Simulation summary

Bi [P4/nmm]
functional: PBE+D3(BJ)
average Fermi velocity: 11.20 10⁵ m/s

N1 Zr1 [P63/mmc]
functional: DFT (LDA)
remark: doubtful
average Fermi velocity: 4.755 10⁵ m/s

beta′-AuZn
functional: DFT (LDA)
remark: doubtful
average Fermi velocity: 14.84 10⁵ m/s

Fe2 Ni1 [P-3m1], -2% (0001) biaxial strain
functional: DFT-PBE
average Fermi velocity: 2.994 10⁵ m/s
largest atomic spin magnetic moment: 2.447 Bohr magnetons
E(ε) − E(0): 10.97 meV per atom
half-trace of the in-plane stress tensor (compression negative): -8.257 GPa

TaGa3 [I4/mmm]
functional: DFT-PBEsol
remark: doubtful
average Fermi velocity: 3.743 10⁵ m/s

Au1 Bi1 Pd1 Sn1 [P3m1]
functional: DFT-r2SCAN
remark: doubtful
average Fermi velocity: 9.293 10⁵ m/s

FeCo2Si [Fm-3m]
functional: DFT-PBE
average Fermi velocity: 3.064 10⁵ m/s
largest atomic spin magnetic moment: 2.772 Bohr magnetons
measured: ordered moment 2.6 μB (L2_1 full Heusler, for Fe, 300 K, XMCD at L2)

FeMnSSe [R3m], +2.4% biaxial strain in the (10-10) plane, other dimensions held
functional: DFT-PBEsol
average Fermi velocity: 2.902 10⁵ m/s
largest atomic spin magnetic moment: 3.436 Bohr magnetons
E(ε) − E(0): 13.63 meV per atom
half-trace of the in-plane stress tensor (compression negative): 5.912 GPa

MoAg [R-3m]
functional: DFT-PBE
remark: doubtful
average Fermi velocity: 5.693 10⁵ m/s

Cu1 Zr1 [Pm-3m]
functional: DFT-PBEsol
average Fermi velocity: 2.989 10⁵ m/s

GdIn3 [Pm-3m]
functional: LDA+U
remark: doubtful
average Fermi velocity: 6.412 10⁵ m/s
spin polarization P close to the Fermi level: -6.33 %

TlGaBi2 [P3m1], on the lattice of InGaBi2
functional: DFT-PBE
remark: doubtful
average Fermi velocity: 3.352 10⁵ m/s

Ag2 Cu1 Ge1 [P3m1], 5 GPa
functional: DFT-r2SCAN
remark: doubtful
average Fermi velocity: 9.431 10⁵ m/s

CsCl-type HfCo
functional: DFT-PBE
average Fermi velocity: 4.211 10⁵ m/s
largest atomic spin magnetic moment: 1.057 Bohr magnetons

Bi1 In1 [P4/nmm], +2.4% axial strain along [001] at fixed cross-section
functional: r2SCAN+D3(BJ)
remark: doubtful
average Fermi velocity: 6.732 10⁵ m/s

CuIn [Pm-3m]
functional: DFT-r2SCAN
remark: doubtful
average Fermi velocity: 11.39 10⁵ m/s

ordered Hf0.5Zr0.5N [P-6m2]
functional: SCAN
remark: doubtful
average Fermi velocity: 4.918 10⁵ m/s

Bi1 Si3 [Im-3m], +2% biaxial strain parallel to (001), zero out-of-plane strain
functional: DFT-r2SCAN
remark: doubtful
average Fermi velocity: 9.274 10⁵ m/s

Li1 O2 W1 [R-3m]
functional: DFT-PBEsol
remark: doubtful
average Fermi velocity: 8.308 10⁵ m/s

PtCoOSe [R3m]
functional: DFT-PBEsol
average Fermi velocity: 3.299 10⁵ m/s

InBNSb [P3m1], +1.5% biaxial strain in the (11-20) plane, other dimensions held
functional: DFT-PBE
remark: doubtful
average Fermi velocity: 3.494 10⁵ m/s

hexagonal NiS, +2.4% (11-20) biaxial strain
functional: DFT (LDA)
remark: doubtful
average Fermi velocity: 3.497 10⁵ m/s

simple cubic Sb
functional: LAK
average Fermi velocity: 16.04 10⁵ m/s

L12 Fe3Pt [Pm-3m]
functional: DFT-PBEsol
remark: doubtful
average Fermi velocity: 2.997 10⁵ m/s

Cd1 In1 [Pmmn]
functional: PBE+D3
remark: doubtful
average Fermi velocity: 11.23 10⁵ m/s

Ni3 Si1 [Pm-3m]
functional: DFT-PBEsol
average Fermi velocity: 1.677 10⁵ m/s
isotropically averaged Drude plasma energy: 1.828 eV
bulk resistivity × MFP, directional mean: 24.66 10⁻¹⁶ Ω m²

TaNbAsP [Imm2]
functional: WC
average Fermi velocity: 3.383 10⁵ m/s

Ag1 Al1 [R-3m], input structure in space group R-3m
functional: DFT-PBE
remark: doubtful
average Fermi velocity: 8.521 10⁵ m/s

Ge1 N2 Ti1 [R-3m], 15 GPa
functional: DFT-PBEsol
average Fermi velocity: 3.194 10⁵ m/s

In1 Nb1 S2 [P-6m2]
functional: DFT-PBE
remark: doubtful
average Fermi velocity: 4.602 10⁵ m/s

Ni1 Sc1 [Pm-3m], -3% (001) biaxial strain
functional: DFT-PBEsol
average Fermi velocity: 6.024 10⁵ m/s
half-trace of the in-plane stress tensor (compression negative): -6.389 GPa

Li1 Ni1 [Pm-3m]
functional: DFT-PBEsol
average Fermi velocity: 3.647 10⁵ m/s